Calculated properties

Q: What does Stillinger-Weber (force field) give for ordered Cd$_{0.4}$Zn$_{0.6}$Te [#119]?
A: The atomic volume is 31 Å³/atom.

Q: What does LDA give for W$_{2}$RuPt [#123]?
A: The average electron speed at the Fermi level is 6.444 10⁵ m/s.

Task: estimate the HSE06 result for ordered Cd$_{0.2}$Hg$_{0.8}$Se$_{0.6}$S$_{0.2}$Te$_{0.2}$ [#20] (+2% biaxial strain in the (010) plane, other dimensions held).
Answer: ΔE vs. the undeformed cell 7.484 meV atom⁻¹ and average in-plane normal stress (+ tensile, − compressive) 1.929 GPa

Q: What does r²SCAN give for Hg$_{3}$AlSn$_{4}$ [#65] (remark: doubtful: it relaxed to a cell whose proportions differ from the given one's by over 8%)?
A: The average DOS within approximately ±0.2 eV of the Fermi level is 0.487 states/eV per atom.

Q: What does r²SCAN give for Ba2AgPd3Al4 [P-4m2]?
A: The formation energy per atom is -0.6 eV/atom.

Task: estimate the HSE06+D3(BJ) result for In$_{3}$TeS$_{2}$ [#164].
Answer: average DOS within approximately ±0.4 eV of the Fermi level 0.209 states/eV per atom

Task: estimate the AM05 result for HfZrLiCuSn$_{4}$ [#25].
Answer: average DOS within approximately ±0.2 eV of the Fermi level 0.478 states/eV per atom

Task: estimate the r²SCAN result for OsF$_{2}$I$_{2}$ [#65].
Answer: magnetic moment per atom 0.0 Bohr magnetons per atom

Task: estimate the LDA result for Hf$_{2}$TiCrN$_{4}$ [#25] (+0.8% biaxial strain in the (100) plane).
Answer: average DOS within approximately ±0.2 eV of the Fermi level 0.394 states/eV per atom, spin polarization around the Fermi energy -0.87 % and maximum atom-resolved spin moment 1.809 μB

Task: estimate the r²SCAN result for MnCo$_{4}$Ga$_{3}$ [#47] (+2.4% biaxial strain in the (100) plane) (remark: doubtful).
Answer: average DOS within approximately ±0.2 eV of the Fermi level 0.420 states/eV per atom, spin polarization around the Fermi energy 35.78 % and maximum atom-resolved spin moment 3.325 μB

Q: What does PET-OMat-S (machine-learned potential) give for Cu$_{2}$In$_{3}$Bi [#42]?
A: The formation energy per atom is 0.1 eV/atom.

Task: estimate the r2SCAN+D3(BJ) result for Sc$_{2}$S$_{2}$Se [#166] (remark: without LO-TO splitting).
Answer: top zone-centre optical mode 358 cm-1

Q: What does PET-OMat-S (machine-learned potential) give for Y$_{2}$Pt$_{5}$P$_{2}$ [#123]?
A: The atomic volume is 17 Å³/atom.

Q: What does PBEsol give for HfPtGe [#189]?
A: The lowest zone-centre optic mode frequency (negative when imaginary) is 18.09 cm-1.

Q: What does r²SCAN give for NiSi$_{2}$P$_{3}$ [#44] (-1.5% uniaxial strain along [001])?
A: The a-axis lattice constant is 3.523 Å, the b-axis length is 11.12 Å, the c-axis length is 5.206 Å, the calculated density is 3.383 g/cm³, the nearest-neighbor distance averaged over all atoms is 2.201 Å and the distance from silicon to the closest atom in its first coordination shell is 2.240 Å.
When NiSi2P3 (Imm2) is measured, a = 3.505, b = 11.071, c = 5.307 Å (X-ray diffraction, on the paper's own axes).

Task: estimate the r²SCAN result for Ir$_{5}$Ni [#65] (on the lattice of Ir5Pt).
Answer: nearest-neighbor distance averaged over all atoms 2.707 Å and average Ni-site bond length (12 nearest neighbors) 2.739 Å

Q: What does SevenNet-0 (machine-learned potential) give for CdCuO$_{2}$ [#122]?
A: The formation energy per atom is -0.7 eV/atom.

Task: estimate the r²SCAN result for ordered Si$_{0.5}$Sn$_{0.5}$ [#194].
Answer: average DOS within approximately ±0.2 eV of the Fermi level 0.484 states/eV per atom, average electron speed at the Fermi level 10.88 10⁵ m/s and ΔE (vs. P3m1 phase) 347.3 meV atom⁻¹

Q: What does rMS-RPBEl give for ZnAuSb [#186] (-3% biaxial strain in the (0001) plane)?
A: The average DOS within approximately ±0.2 eV of the Fermi level is 0.424 states/eV per atom.

Task: estimate the BLYP result for beta-tridymite SiO$_{2}$ (+2.4% shear strain between [1-100] and [0001]).
Answer: average electron effective mass 0.61 m_e
In the lab, SiO2 (amorphous) shows an electron mass of 0.5 m_e (film, tunnelling effective mass, thermally grown thin oxide, Fowler-Nordheim tunnelling).

Q: What does HSE06 give for In5N2As2Sb [R3m] (+1% uniaxial strain along [0001])?
A: The calculated band gap E$_{g}$ is 0.0 eV.

Task: estimate the PBEsol+SOC result for ZrMn2P2 [I4/mmm].
Answer: average DOS within approximately ±0.2 eV of the Fermi level 0.811 states/eV per atom

Task: estimate the PET-OMAD-S (machine-learned potential) result for ZnAu2GeS4 [No. 31].
Answer: atomic volume 21 Å³/atom

Task: estimate the PBEsol result for ScZn$_{2}$SbO$_{6}$ [#146].
Answer: B$_{0}$ 184 GPa